First-principles data

DFT-HSE06 predicts that trigonal PbSi2O6 [P-31m] has a calculated minimum direct band gap of 2.94 eV.
Our DFT code (r²SCAN) predicts that 650 °C-grown Ge with 10^20.4/cm³ Ga doping (remark: in holes, at the solubility limit) has a log₁₀ of the upper limit on doping in cm⁻³ of 20.78.
r²SCAN+rVV10 gives rhombohedral LaAuO2 [R-3m] a mass density of 7.97 g/cc, a formation energy with respect to competing phases of 105 meV per atom and an E_coh per atom of 5.80 eV atom⁻¹.
r²SCAN+U gives monoclinic zinc dichromate (ZnCr2O7) [C2] a mass density of 3.43 g/cc and a formation energy with respect to competing phases of 24 meV per atom.
G0W0 from r²SCAN gives tetragonal Zn2GeSe4 [I-42m] a calculated QP gap at the G0W0 level of 2.89 eV.
VASP (PBEsol) predicts that GaSb grown at 700 °C (anion share 0.6) with Zn at a doping level of 10^20.18 cm⁻³ has a log₁₀(p/cm⁻³) of 20.18, an EA − EV of 0.0105 eV and a chemical potential excess over saturation of -0.399 eV.
r²SCAN+U gives CaNiTeO6 [P312] a mass density of 4.89 g/cc and a formation energy with respect to competing phases of 8 meV per atom.
r²SCAN+rVV10 predicts that the (01-12) facet of α-silver gallium oxide [R-3m] has an ionization energy of 5.51 eV.
DFT-r2SCAN predicts that CaBe2(PO4)2 [P21/c] has a volume per atom of 10.9 Å^3/atom. As measured, it has a volume of 10.93 Å³/atom (diffraction).
RPBE energies in a Boltzmann average over cells with 0 to 3 CO predicts that the Pt3Au/Ru(0001) slab strained by +1.5% and held at 120 °C has a coverage of CO of 0.083 ML.
VASP (PBEsol) gives phosphorus-doped CuGaSe2 containing 27 mol% CuGaS2, with a dopant concentration of 10^18 cm⁻³, grown at 575 °C with anion and copper shares of 0.9 and 0.9 respectively a chemical potential excess over saturation of 0.465 eV.
PBEsol interface line-up with HSE06 oxide band edges gives TiC-gated stack of 2.1-nm-thick HfO2 on 0.5-nm-thick SiO2 with 3 N at the second atomic plane and with 3 of the O-plane sites and 4 of the contact-plane sites left empty an effective work function of 4.68 eV.
DFT-r2SCAN predicts that ScNbO4 [P-1] has a calculated minimum direct band gap of 3.72 eV. In the lab, ScNbO4 (monoclinic wolframite-type, P2/c) shows a band gap of 4.8 eV (powder, UV-vis diffuse reflectance).
r²SCAN+rVV10 gives cubic LiMgPtSn [F-43m] an enthalpy of formation of -0.70 eV atom⁻¹.
r²SCAN+U+rVV10 predicts that Cr3O2Cl2 [C2/m] has an enthalpy of formation of -1.50 eV atom⁻¹.
Our DFT code (PBEsol) predicts that Si: silicon with 1 B and 2 Sb added, and 2 Si removed, structure b99924 has an E − E_start of -0.39 eV.